At the r2SCAN0 level, SrPbSSe (#123) shows a theoretical E_gap of 2.28 eV.

At the rev-vdW-DF2 level, H₂Ba₂SOI₂ (#8) (remark: doubtful) shows a directionally averaged hole effective mass (harmonic mean) of 3.127 m_0.

At the OFR2 level, La3SnO (Pm-3m) shows an E_f of -1.64 eV atom⁻¹.

According to HSE12s, B₅PAs₂Sb₂ (#44) has a K0 of 135 GPa.

When YZnAsO (P4/nmm) is measured, the band gap is 1.9 eV (optical). According to PBEsol+U, YZnAsO (#166) has a theoretical lowest direct bandgap of 0.876 eV.

At the DFT-HSE06 level, Li₂SnO₃ (#65) ([100] axis strained by +2.4%, remaining dimensions unchanged) shows a theoretical lowest direct bandgap of 4.217 eV, a strain energy of 5.177 meV atom⁻¹ and a uniaxial stress (tension positive) of 6.404 GPa.

According to DFT-r2SCAN, NbPtCu (#187) has a unit-cell parameter a of 4.345 Å, a lattice constant c of 2.722 Å, a mass per unit volume of 13.12 g/cc and an average nearest-neighbor distance of 2.580 Å.

At the DFT-PBEsol level, NiPt5Rh2 (I4/mmm) shows an E_f of -0.02 eV atom⁻¹.

At the r2SCAN+rVV10 level, RhPSe (#198) shows a theoretical lowest direct bandgap of 1.687 eV.

At the r2SCAN+rVV10 level, Ag₂InGaSSe₃ (#1) shows a V/N of 24.9 Å³/atom.

According to DFT-r2SCAN, BaHN (Cmcm) has a V/N of 18.2 Å³/atom.

According to DFT-PBEsol, Sc₄La (#87) (remark: doubtful) has a phonon contribution to the basal-plane electrical resistivity at 300 K of 149.4 μΩ cm, a phonon-induced electrical resistivity in the c direction at 300 K of 115.8 μΩ cm, an electron-phonon interaction constant lambda of 0.920 and an electron mean free path (EMFP) at 300 K of 1.202 nm.

According to DFT-PBEsol, Lu₂RhNi (#123) has an E_f of -0.67 eV atom⁻¹.

According to DFT-PBEsol, Li₂ZnSiS₄ (#121) has a K0 of 51 GPa.

At the r2SCAN+SOC level, MgScZr₂N (#123) (at the lattice parameters of MgScTi₂N) shows a DOS within ~0.2 eV of EF of 0.407 states/eV per atom.

At the DFT-r2SCAN level, AgCuIn2Bi2 (F222) shows a V/N of 23.6 Å³/atom.

At the r2SCAN+D4 level, Cu₂SiO₄ (#122) ((001) plane strained biaxially by +1.6%) shows a DOS within ~0.4 eV of EF of 0.416 states/eV per atom, a DOS spin polarization near EF of -76.07 %, a largest on-site spin moment of 0.709 Bohr magnetons, a strain energy of 0.499 meV atom⁻¹ and a mean in-plane stress σ∥ (positive = tensile) of 0.311 GPa.

According to AM05, Mo₃Cu (#223) (remark: doubtful: the average over energy may be far from the value at the Fermi level itself, and can even change the other way) has a DOS within ~0.2 eV of EF of 0.773 states/eV per atom.

According to WC, Sc₂Mn₃Ir (#166) has a DOS within ~0.2 eV of EF of 1.227 states/eV per atom, a DOS spin polarization near EF of 12.50 % and a largest on-site spin moment of 0.246 Bohr magnetons.

According to DFT-r2SCAN, LuZr₃ (#123) (remark: without LO-TO splitting) has a top zone-centre optical mode of 171 cm^-1.

At the PET-MAD-S 1.6 (machine-learned potential) level, cubic GaSb (under +3.6% shear between [001] and [110]) shows a strain energy of 4.419 meV atom⁻¹ and a shearing stress (τ) of 1.379 GPa.

At the DFT-r2SCAN level, ordered Sn₀.₀₆₂₅Ge₀.₇₅Si₀.₁₈₇₅ (#156) ((0001) plane strained biaxially by +1.5%) shows a strain energy of 5.545 meV atom⁻¹ and a mean in-plane stress σ∥ (positive = tensile) of 2.532 GPa.

At the DFT (LDA) level, ordered Cs₀.₂Na₀.₈H (#12) shows a directionally averaged hole effective mass (harmonic mean) of 1.230 m_0.

At the DFT-PBEsol level, ZnCdSSe (#26) (remark: doubtful) shows a static dielectric constant κ of 10.0.